Q: What does SOGGA give for NbMoCo6 (space group P4/mmm)?
A: The V/N is 11.4 Å³ per atom.

Task: estimate the r²SCAN+D3(BJ)-ATM result for monoclinic CdMgSSe3Zn2 (space group Cm).
Answer: V/N 23.9 Å³ per atom

Task: estimate the mBEEF result for hexagonal AlLiS2 (space group P63/mmc).
Answer: V/N 19.2 Å³ per atom

Task: estimate the LAK result for tetragonal MnSbTi (space group P4/nmm).
Answer: V/N 17.9 Å³ per atom

Q: What does DFT (r2SCAN) give for tetragonal As2BaIr2 (space group I4/mmm)?
A: The electron-phonon resistivity at 300 K is 50.7 micro-ohm cm.

Task: estimate the DFT-PBEsol result for tetragonal Se2Si (space group P41212).
Answer: V/N 20.7 Å³ per atom
Experiment gives Se2Si (Ibam) a volume of 28.25 Å³/atom (diffraction).

Task: estimate the DFT (r2SCAN) result for orthorhombic CuNiRhZr (space group Pmmm).
Answer: frequency of the lowest Γ-point optical mode (negative values denote imaginary frequencies) 149.2 cm^-1

Task: estimate the r²SCAN+rVV10 result for TiSiO4 (space group P63mc) (remark: doubtful).
Answer: harmonic mean of the directional hole effective masses 1.859 mₑ

Task: estimate the PBE0-1/3 result for rhombohedral Br2KLi4N (space group R-3m).
Answer: B0 31 GPa

Q: What does hybrid DFT (HSE06) give for orthorhombic Mg5Y (space group Cmmm) (shear strain of +1.2% between the [001] and [100] directions)?
A: The calculated VBM–CBM gap is 0.00 eV.

Task: estimate the MACE-MPA-0 (machine-learned potential) result for tetragonal Au2BaSn2 (space group I4/mmm) (shear strain of +3% between the [110] and [001] directions) (remark: without LO-TO splitting).
Answer: highest phonon wavenumber at q = 0 (without LO–TO splitting) 117 cm^-1

Task: estimate the DFT-PBEsol result for tetragonal AgCu2PTe4 (space group I-42m).
Answer: G_VRH 20.48 GPa, Hill Young's modulus EH 55.03 GPa, second-order elastic constant C11 77.73 GPa, second-order elastic constant C12 52.13 GPa, second-order elastic constant C13 49.99 GPa and second-order elastic constant C33 69.88 GPa

Task: estimate the GW (G0W0 from r²SCAN) result for orthorhombic AlAs2In3Sb2 (space group Pmm2) (uniaxial strain ε = +3% along [010]).
Answer: calculated Eg^dir 0.353 eV

Q: What does DFT-PBEsol give for monoclinic AgAu4Zr (space group C2/m)?
A: The mass density is 15.52 g/cc, the average nearest-neighbor distance is 2.867 Å, the length of lattice vector a is 4.969 Å, the unit cell dimension b is 8.653 Å, the c lattice constant is 4.997 Å and the conventional unit-cell parameter β is 100.7 deg.

Q: What does DFT-PBEsol give for tetragonal Al2InTi3 (space group P4/mmm) (remark: without LO-TO splitting)?
A: The highest phonon wavenumber at q = 0 (without LO–TO splitting) is 318 cm^-1.

Q: What does RPA@r²SCAN give for cubic SiTi3 (space group Pm-3n)?
A: The E_form is -0.37 eV per atom.